| compound | space group | experimental value | theory | result |
|---|---|---|---|---|
| Hg<sub>3</sub>Te<sub>2</sub>I<sub>2</sub> | Imma | Hg3Te2I2 (C2/c): band gap 1.93 eV (direct) | DFT-HSE06 | calculated minimum direct band gap 2.25 eV |
| KLiSi<sub>2</sub>O<sub>5</sub> | P2<sub>1</sub> | - | DFT-r2SCAN | calculated minimum direct band gap 5.58 eV |
| KCuThTe<sub>3</sub> | Cmcm | - | DFT-HSE06 | calculated minimum direct band gap 1.74 eV |
| Cu2BeSiTe4 | I-4 | - | DFT-HSE06 | calculated minimum direct band gap 1.67 eV |
| Sr<sub>2</sub>NiTeO<sub>6</sub> | Fm-3m | Sr2NiTeO6 (C2/m): optical gap 3.71 eV (from a Tauc plot for direct transitions, at 298 K, by diffuse reflectance, on a powder) | r2SCAN+U | calculated minimum direct band gap 2.75 eV |
| Li<sub>4</sub>IrO<sub>5</sub> | P-1 | - | DFT-r2SCAN | calculated minimum direct band gap 0.89 eV |
| vacancy-ordered double perovskite Cs<sub>2</sub>PtBr<sub>6</sub> | - | optical gap 1.88 eV (powder) | HSEsol | calculated minimum direct band gap 2.45 eV; calculated band gap including spin-orbit coupling 2.37 eV; volumetric mass density 5.16 g/cm^3; energy relative to competing phases -132 meV per atom |
| Rb<sub>2</sub>TlInSe<sub>4</sub> | I-42m | - | DFT-HSE06 | calculated minimum direct band gap 2.24 eV |